Computed values

TiSnPb2O6 [P4mm] by GGA-PBEsol => ρ_calc 8.534 g/cm3, mean distance to the closest neighbouring atom 2.049 Å, a-axis length 5.619 Å, c lattice constant 4.171 Å, mean Sn-site bond distance (CN = 6) 2.066 Å
Ca4PSbO [Amm2], Amm2 configuration, 67% heteroatomic pairs by GGA-PBEsol => ρ_calc 3.384 g/cm3, mean distance to the closest neighbouring atom 2.582 Å, a-axis length 6.438 Å, lattice constant b 6.456 Å, c lattice constant 15.54 Å
ordered GeS0.25Se0.75 [Pm] by rev-vdW-DF2 => ρ_calc 5.057 g/cm3, mean distance to the closest neighbouring atom 2.541 Å, a-axis length 4.389 Å, lattice constant b 3.838 Å, c lattice constant 10.90 Å, ∠(a, c) of the conventional cell 90.33 deg
Heusler MgNi2In [Fm-3m], -1.5% biaxial strain in the (001) plane by GGA-PBE => ρ_calc 7.232 g/cm3, mean distance to the closest neighbouring atom 2.675 Å, minimum distance from In to its nearest neighbors 2.675 Å, longest In–neighbour distance in the first coordination sphere 2.675 Å, εzz (z normal to the (001) plane) 2.466 %
Ge3SnTi2O9 [P4/mmm] by GGA-PBE => ρ_calc 5.217 g/cm3, mean distance to the closest neighbouring atom 2.098 Å, a-axis length 3.948 Å, c lattice constant 11.77 Å, mean Ge-site bond distance (CN = 12) 2.787 Å
TaLiS3 [R3c] by GGA-PBE => ρ_calc 4.878 g/cm3, mean distance to the closest neighbouring atom 2.383 Å, a-axis length 6.308 Å, c lattice constant 16.84 Å, mean Ta-site bond distance (CN = 3) 2.345 Å
2H-zinc selenide by r²SCAN => ρ_calc 5.262 g/cm3, mean distance to the closest neighbouring atom 2.454 Å, a-axis length 4.000 Å, c lattice constant 6.575 Å, mean Se-site bond distance (CN = 4) 2.455 Å [lab value: density 5.26 g/cm³ (wurtzite, 300 K), a = 4.003, c = 6.54 Å (single crystal)]
GeSi2S [Cm], 1.5 GPa by rev-vdW-DF2 => ρ_calc 3.178 g/cm3, mean distance to the closest neighbouring atom 2.313 Å, mean first-shell distance ⟨R⟩ for the Ge site 2.979 Å
Zn4Se3Te [Pmm2] by GGA-PBEsol => ρ_calc 5.477 g/cm3, mean distance to the closest neighbouring atom 2.466 Å, a-axis length 4.069 Å, lattice constant b 8.139 Å, c lattice constant 5.731 Å, mean Zn-site bond distance (CN = 4) 2.490 Å
Zn2RbBO3H2 [R32] by r²SCAN => ρ_calc 3.631 g/cm3, mean distance to the closest neighbouring atom 1.634 Å, a-axis length 4.944 Å, c lattice constant 17.95 Å, mean first-shell distance ⟨R⟩ for the H site 1.569 Å
Al2In6P7As [P3m1] by r²SCAN => ρ_calc 4.356 g/cm3, mean distance to the closest neighbouring atom 2.486 Å, a-axis length 4.106 Å, c lattice constant 27.02 Å, mean In-site bond distance (CN = 4) 2.544 Å
TiSnSr2O6 [Pmm2] by r²SCAN => ρ_calc 5.692 g/cm3, mean distance to the closest neighbouring atom 2.107 Å, a-axis length 3.997 Å, lattice constant b 7.957 Å, c lattice constant 4.017 Å, mean Sn-site bond distance (CN = 6) 2.021 Å
Co4Ag5Sn3 [P3m1] by GGA-PBEsol => ρ_calc 10.04 g/cm3, mean distance to the closest neighbouring atom 2.594 Å, a-axis length 4.414 Å, c lattice constant 11.09 Å, mean first-shell distance ⟨R⟩ for the Co site 2.804 Å
ordered GeS0.5Se0.5 [R-3m] by GGA-PBEsol => ρ_calc 5.258 g/cm3, mean distance to the closest neighbouring atom 2.716 Å, a-axis length 3.855 Å, c lattice constant 37.73 Å, mean Ge-site bond distance (CN = 6) 2.726 Å
BiTaK2O6 [P4/mmm] by r²SCAN => ρ_calc 6.909 g/cm3, mean distance to the closest neighbouring atom 2.178 Å, a-axis length 4.077 Å, c lattice constant 8.157 Å, mean Bi-site bond distance (CN = 6) 2.066 Å
PdCo3Fe4 [P4/mmm], P4/mmm configuration, 50% heteroatomic pairs by GGA-PBEsol => ρ_calc 9.084 g/cm3, mean distance to the closest neighbouring atom 2.451 Å